Calculated properties

## ordered Cd0.8Zn0.2S (R3m)
HSE06+D3 results
calculated smallest valence-to-conduction band separation at the same k-point: 2.28 eV
calculated band-gap energy (incl. SOC): 2.26 eV
crystallographic density Dx: 4.79 g cm⁻³
decomposition energy (negative if stable): 20 meV per atom

## In2AgAsTe2 (I-4m2)
hybrid DFT (HSE06) results
calculated smallest valence-to-conduction band separation at the same k-point: 0.52 eV
calculated band-gap energy (incl. SOC): 0.32 eV

## NaSbTeO6 (P-31c)
hybrid DFT (HSE06) results
calculated smallest valence-to-conduction band separation at the same k-point: 4.63 eV

## ordered Mg0.25Zn0.75O (Cm)
hybrid DFT (HSE06) results
calculated smallest valence-to-conduction band separation at the same k-point: 3.06 eV
crystallographic density Dx: 4.96 g cm⁻³
decomposition energy (negative if stable): 19 meV per atom
measured: Mg0.25Zn0.75O (alloy, P63mc): band gap = 3.83 eV (film, optical absorption)

## ZnCu2SiTeSe3 (Cm)
hybrid DFT (HSE06) results
calculated smallest valence-to-conduction band separation at the same k-point: 1.38 eV
calculated band-gap energy (incl. SOC): 1.30 eV

## Ca2ZrTiGe2O10 (P-1)
DFT (r2SCAN) results
calculated smallest valence-to-conduction band separation at the same k-point: 3.74 eV

## SrV2O5 (Pmmn)
hybrid DFT (HSE06) results
calculated smallest valence-to-conduction band separation at the same k-point: 3.33 eV

## MgTe (F-43m)
hybrid DFT (HSE06) results
calculated smallest valence-to-conduction band separation at the same k-point: 3.27 eV
measured: band gap = 3.5 eV (quoted in the Experimental column of Table 1)

## Ca3Al4O9 (Cmm2)
hybrid DFT (HSE06) results
calculated smallest valence-to-conduction band separation at the same k-point: 5.73 eV
crystallographic density Dx: 3.07 g cm⁻³
decomposition energy (negative if stable): 11 meV per atom

## LiMgBN2 (I-4m2)
r2SCANh results
calculated smallest valence-to-conduction band separation at the same k-point: 4.57 eV
crystallographic density Dx: 1.86 g cm⁻³
decomposition energy (negative if stable): -16 meV per atom
measured: LiMgBN2 (tetragonal): density = 1.81 g/cm³ (X-ray density)

## Zn2Te3O8 (C2/c)
r2SCANh results
calculated smallest valence-to-conduction band separation at the same k-point: 4.71 eV
crystallographic density Dx: 5.58 g cm⁻³
decomposition energy (negative if stable): -15 meV per atom

## V4CaO6 (Cmcm)
hybrid DFT (HSE06) results
calculated smallest valence-to-conduction band separation at the same k-point: 0.59 eV

## SnCaBa (Pnma)
hybrid DFT (HSE06) results
calculated smallest valence-to-conduction band separation at the same k-point: 0.67 eV

## InCuBaF7 (P2_1/c)
r2SCAN+U results
calculated smallest valence-to-conduction band separation at the same k-point: 3.10 eV

## γ′-GaSe (R-3m)
HSE06+D3 results
calculated smallest valence-to-conduction band separation at the same k-point: 1.67 eV
crystallographic density Dx: 5.19 g cm⁻³
decomposition energy (negative if stable): 5 meV per atom
measured: GaSe (phase not stated): smallest direct gap = 2.02 eV (single crystal, 298 K), density = 5.03 g/cm³ (298 K)

## GeIrS (P2_1/c)
hybrid DFT (HSE06) results
calculated smallest valence-to-conduction band separation at the same k-point: 1.57 eV

## KPbIO6 (P312)
hybrid DFT (HSE06) results
calculated smallest valence-to-conduction band separation at the same k-point: 3.28 eV
crystallographic density Dx: 5.12 g cm⁻³
decomposition energy (negative if stable): 32 meV per atom

## WN18 (P-3)
HSE06+D3 results
calculated smallest valence-to-conduction band separation at the same k-point: 2.85 eV
crystallographic density Dx: 2.52 g cm⁻³
decomposition energy (negative if stable): 772 meV per atom

## ZnCu2SiSe3S (Cm)
hybrid DFT (HSE06) results
calculated smallest valence-to-conduction band separation at the same k-point: 1.79 eV

## Be2CaAs2 (P-3m1)
hybrid DFT (HSE06) results
calculated smallest valence-to-conduction band separation at the same k-point: 2.07 eV
crystallographic density Dx: 3.92 g cm⁻³
decomposition energy (negative if stable): -93 meV per atom

## NiCaSi2O6 (C2/c)
hybrid DFT (HSE06) results
calculated smallest valence-to-conduction band separation at the same k-point: 6.04 eV

## BaGe4O9 (P321)
hybrid DFT (HSE06) results
calculated smallest valence-to-conduction band separation at the same k-point: 5.20 eV

## Bi2(SO4)3 (C2/c)
hybrid DFT (HSE06) results
calculated smallest valence-to-conduction band separation at the same k-point: 6.05 eV
crystallographic density Dx: 4.58 g cm⁻³
decomposition energy (negative if stable): -43 meV per atom
measured: Bi2(SO4)3 (phase not stated): density = 5.08 g/cm³

## BiLi3S3 (P-31m)
hybrid DFT (HSE06) results
calculated smallest valence-to-conduction band separation at the same k-point: 2.75 eV
calculated band-gap energy (incl. SOC): 1.83 eV